tetragonal YMnPdGe2 (space group I-4m2, tetragonal) by GAM => V/N 18.7 Å3/atom
cubic perovskite TlNiF3, +1% biaxial strain in the (110) plane by r2SCAN meta-GGA => max. atomic spin moment ms 1.735 Bohr magnetons, elastic strain energy 1.274 meV/atom, ⟨σ∥⟩ (tension positive) 1.480 GPa
monoclinic C4H7N3Te2 (space group P2_1/c, monoclinic) by rVV10 (remark: without LO-TO splitting) => highest Γ-point phonon frequency 3277 cm-1
cubic cesium platinum iodide (space group Fm-3m, cubic), +1.5% biaxial strain in the (111) plane, other dimensions held by optB88-vdW => elastic strain energy 2.627 meV/atom, ⟨σ∥⟩ (tension positive) 0.669 GPa
cubic Cr6SnP (space group Pm-3, cubic) by HSEsol => B0 214 GPa
cubic TiFe4Ir (space group F-43m, cubic) by rVV10 => V/N 12.6 Å3/atom
tetragonal Mg3SeTe2 (space group I-4m2, tetragonal) by DFT (PBEsol) => V/N 30.8 Å3/atom
Pt3Sn (space group Pmmn) by MACE-MPA-0 (machine-learned potential) => formation energy -0.28 eV/atom; vs experimental value: Pt3Sn (Pm-3m): formation enthalpy -200 kJ/mol, or -0.52 eV per atom (give or take 0.022, at 298 K, by direct calorimetry)
gurimite (barium orthovanadate), -1% uniaxial strain along [1-100] by HSE06 hybrid DFT => calculated band gap 5.33 eV; vs experimental value: unstrained Ba3V2O8 (rhombohedral, R-3m): optical gap 4.0 eV (fundamental absorption boundary, optical absorption)
BaSb (space group P-62m) by r2SCAN meta-GGA => calculated Eg (direct) 0.811 eV
orthorhombic BaCu2O3 (space group Cmmm, orthorhombic), +1% biaxial strain in the (001) plane by r2SCAN meta-GGA => distance from Ba to its farthest first-shell neighbor 2.814 Å, lattice strain perpendicular to the (001) planes -0.855 %
Nb5C4N (space group R-3m) by r2SCAN meta-GGA => V/N 11.2 Å3/atom
tetragonal FePt3 (space group P4/mmm, tetragonal) by OFR2 (remark: not the ground state) => V/N 14.4 Å3/atom; vs experimental value: FePt3 (Pm-3m): volume 14.42 Å³/atom (diffraction)
orthorhombic RuCo4Ni3 (space group Pmmm, orthorhombic) by MS0 => calculated band gap 0.00 eV
rhombohedral CsLiInBi (space group R3m, rhombohedral) by HSE06 hybrid DFT => formation energy -0.39 eV/atom
cubic Rb2LiCdF6 (space group Fm-3m, cubic), -0.5% biaxial strain in the (001) plane by optB88-vdW => V/N 15.1 Å3/atom
trigonal CaCd2P2 (space group P-3m1, trigonal) by DFT (PBEsol) => lattice parameter a 4.254 Å, unit-cell edge length c 6.938 Å, crystal density 4.993 g/cm3, nearest-neighbor distance averaged over all atoms 2.673 Å; vs experimental value: a = 4.277, c = 7.031 Å (diffraction), density 4.87 g/cm³ (CaAl2Si2 type, X-ray density, X-ray diffraction)
monoclinic Sc2TaC2 (space group C2/c, monoclinic), -1% biaxial strain in the (001) plane by PET-MAD-S 1.6 (machine-learned potential) => V/N 14.4 Å3/atom
orthorhombic Pt3Co7 (space group Amm2, orthorhombic) by DFT (PBEsol) => formation energy -0.03 eV/atom
tetragonal IrCoPb2 (space group P4/mmm, tetragonal) by HSE06 hybrid DFT => calculated band gap 0.00 eV
orthorhombic TaW7 (space group Immm, orthorhombic) by r2SCAN meta-GGA => Debye characteristic temperature from elastic data 370.7 K
AuSnSb (space group F-43m) by PET-OMAD-S (machine-learned potential) (remark: without LO-TO splitting) => highest Γ-point phonon frequency 106 cm-1
triclinic FeRh2S4 (space group P-1, triclinic) by DFT (PBEsol) => V/N 14.6 Å3/atom
tetragonal ordered BeCd0.5Hg0.5Se2 (space group I-42m, tetragonal) by HSE06 hybrid DFT => calculated Eg (direct) 1.985 eV, orientationally averaged effective hole mass (harmonic average) 0.299 mₑ